Calculated properties

| formula | space group | case | functional | remark | result | experiment |
|---|---|---|---|---|---|---|
| h-MgO | P63/mmc | +0.75% biaxial strain in the (11-20) plane | HLE16 | - | calculated bandgap 5.2 eV | unstrained MgO (Fm-3m): band gap 7.8 eV |
| CaLa2O6Zr | R3 | - | PBEsol | - | elastic stiffness constant C13 64.48 GPa; elastic stiffness constant C33 124.1 GPa; elastic stiffness constant C44 53.83 GPa; VRH Poisson's ratio 0.288; longitudinal sound speed in the polycrystalline material 5.716 km/s; v_t (polycrystal) 3.116 km/s | - |
| CrSe | P63/mmc | - | AM05+SOC | not the ground state | magnetization M 1.7 Bohr magnetons per atom | - |
| Zn4SeS2Te | Cm | - | Stillinger-Weber (force field) | - | average volume per atom 23 A^3/atom | - |
| B4TiY | Immm | - | SevenNet-0 (machine-learned potential) | - | bulk elastic modulus 185 GPa | - |
| In3NiPd | P3m1 | - | PET-OMat-S (machine-learned potential) | - | average volume per atom 19 A^3/atom | - |
| Sn2Te | P63/mmc | - | r²SCAN | - | average volume per atom 31 A^3/atom | - |
| YNi2Al | P63/mmc | - | r²SCAN | - | bulk resistivity at room temperature 14 μΩ-cm | - |
| BiSCl | P3m1 | - | r2SCAN+D3(BJ) | - | calculated lowest direct bandgap 1.984 eV | BiSCl (SbSI type, Pnma): band gap 1.89 eV |
| iridium pernitride | P21/c | uniaxial strain ∥ [100]: -0.75% | HSE06 | - | cell length a 4.765 Å; cell length b 4.876 Å; c lattice constant 4.844 Å; ρ_calc 13.64 g/cc; ⟨d_NN⟩ 1.616 Å; d_min(N–first shell) 1.414 Å | - |
| SrPb3O4 | I4mm | - | rVV10 | - | average volume per atom 20 A^3/atom | - |
| Cd2Ir3Zr2 | R-3m | uniaxial strain ∥ [1-100]: -1.2% | PBEsol | - | N(E) within ~0.2 eV of E_F 0.500 states/eV per atom; elastic strain energy 1.386 meV/atom; axial stress under uniaxial loading (tensile positive) -2.006 GPa | - |
| KBaSb | F-43m | - | PET-OMat-S (machine-learned potential) | - | bulk elastic modulus 21 GPa | - |
| AgCu3Rh2 | P4/mmm | - | AM05 | - | N(E) within ~0.2 eV of E_F 1.209 states/eV per atom; spin polarization near E_F -10.51 %; largest atomic spin magnetic moment 0.256 μB | - |
| Cd2Mg2STeSe2 | Amm2 | - | r²SCAN | - | effective mass of electrons 0.18 m_0 | - |
| Fe3Pt4Ru | I4/mmm | - | PBEsol | not the ground state | VRH Poisson's ratio 0.285; longitudinal sound speed in the polycrystalline material 5.130 km/s; v_t (polycrystal) 2.811 km/s; Debye temperature from elastic wave velocities 390.3 K | - |
| PdInNiSn2 | P3m1 | on the lattice of PdAuNiSn2 | optB86b-vdW | - | N(E) within ~0.2 eV of E_F 0.507 states/eV per atom | - |
| AgNi4 | R-3m | - | HISS | doubtful | average volume per atom 13 A^3/atom | - |
| NiSi2 | Fm-3m | +2% uniaxial strain along [110] | GFN1-xTB (tight binding) | - | elastic strain energy 0.204 meV/atom; axial stress under uniaxial loading (tensile positive) 0.326 GPa | - |
| Ag4PdSr | P-6m2 | lattice parameters set to SrPdCu4 values | HSE12s | - | calculated bandgap 0.0 eV | - |
| CsInS2 | C2/c | - | r²SCAN | - | mean electronic dielectric constant ε_∞ 3.586; isotropically averaged refractive index n(λ → ∞) 1.894 | - |
| C2HgN2S2 | C2/m | 0.5 GPa | HSE06+D3 | - | calculated bandgap 3.5 eV | - |
| KInCl3 | R3 | - | r²SCAN | - | effective mass of electrons 0.61 m_0 | - |
| NaRhSe2 | P-3m1 | - | HLE17 | - | effective mass of electrons 0.36 m_0 | - |
| F6PdSi | R-3m | - | MS0 | doubtful: it relaxed to a cell whose proportions differ from the given one's by over 8% | average volume per atom 19 A^3/atom | - |
| GeLi2PbS3Se | Cm | +1% (010) biaxial strain | r²SCAN | without LO-TO splitting | highest Γ-point phonon frequency 386 cm^-1 | - |
| O2RbSc | P4/nmm | - | vdW-DF-cx | without LO-TO splitting | highest Γ-point phonon frequency 770 cm^-1 | - |
| AgCaO4P | I-4 | - | r²SCAN | - | static dielectric constant κ 7 | - |
| ordered Ba0.25Sr0.5Ca0.25Te | Cmmm | - | PBEsol | doubtful | effective mass of electrons 0.35 m_0 | - |
| AgCl6Fr2Mo | Fm-3m | - | optPBE-vdW | without LO-TO splitting | highest Γ-point phonon frequency 288 cm^-1 | - |
| Bi2LaY | R-3m | (10-10) biaxial strain, ε_∥ = +1%, ε_⊥ = 0 | mBEEF | - | N(E) within ~0.2 eV of E_F 0.120 states/eV per atom | - |
| ordered SnS0.25Se0.25Te0.5 | R3m | (11-20) biaxial strain, ε_∥ = +3.6%, ε_⊥ = 0 | PET-OMat-S (machine-learned potential) | doubtful: the cells may differ in a second way, such as a distortion that only some of them made, so their differences needn't come from the stated change | elastic strain energy 14.11 meV/atom | - |